DFT results

Crystal; Symmetry; Case; observed; Method; Result
CuAlCOCl4; P-1, no. 2; +1% [100] uniaxial strain; unstrained CuAlCOCl4 (P-1): volume = 24.41 Å³/atom (298 K, diffraction); LDA; mean atomic volume 21.2 Å^3/atom
YSeF; P-6m2, no. 187; -; YSeF (Pnma): volume = 21.28 Å³/atom (diffraction); PBEsol; mean atomic volume 17.7 Å^3/atom
intermetallic HfZrRh4; F-43m, no. 216; -; -; HSE06; mean atomic volume 16.1 Å^3/atom
LaYPdZn; F-43m; -; -; PET-MAD-S 1.6 (machine-learned potential); B0 63 GPa
cesium gold bromide Cs3Au2Br; Immm, no. 71; pressurized to 2 GPa; -; r2SCANh; theoretical direct band gap 3.244 eV
V3Zn6AlGa2; C2/m; -; -; r2SCAN+SOC; theoretical band gap 0.00 eV
AsFCl2; Cm, no. 8; pressurized to 6 GPa; -; rVV10; mean atomic volume 19.6 Å^3/atom
VTi2SiC4; P3m1, no. 156; -1.5% [11-20] uniaxial strain; -; HSE06; "density of states N(E) averaged over approximately EF ± 0.2 eV 0.200 states/eV per atom; total energy per atom referenced to zero strain 2.245 meV atom⁻¹; uniaxial normal stress (compression negative) -4.101 GPa"
intermetallic VZn5; Cmmm, no. 65; -; -; PET-OMat-S (machine-learned potential); B0 95 GPa
In2Al2PSb3; R3m, no. 160; -; -; r²SCAN; theoretical band gap 0.00 eV
hafnium zirconium sulfide HfZr3S8; Pm, no. 6; -; -; LDA; direction-averaged hole mass mh (harmonic mean) 0.760 m_0
Al4NP2As; Pm, no. 6; -; -; SOGGA11; enthalpy of formation -0.72 eV per atom
lanthanum hafnium germanide LaHfGe; Fmmm, no. 69; -; -; r²SCAN; mean atomic volume 25.2 Å^3/atom
Tl3TeBr; C2/m, no. 12; under biaxial strain of -3% in the (100) plane; -; SevenNet-l3i5 (machine-learned potential); mean atomic volume 38.5 Å^3/atom
intermetallic AlRhNiZn; Imm2, no. 44; -; -; PBEsol; "density of states N(E) averaged over approximately EF ± 0.4 eV 0.415 states/eV per atom; highest Γ-point phonon frequency of the simulation cell 321.0 cm⁻¹"
GaAl3P2As2; Pmm2, no. 25; -; -; PET-MAD-S 1.6 (machine-learned potential); mean atomic volume 21.6 Å^3/atom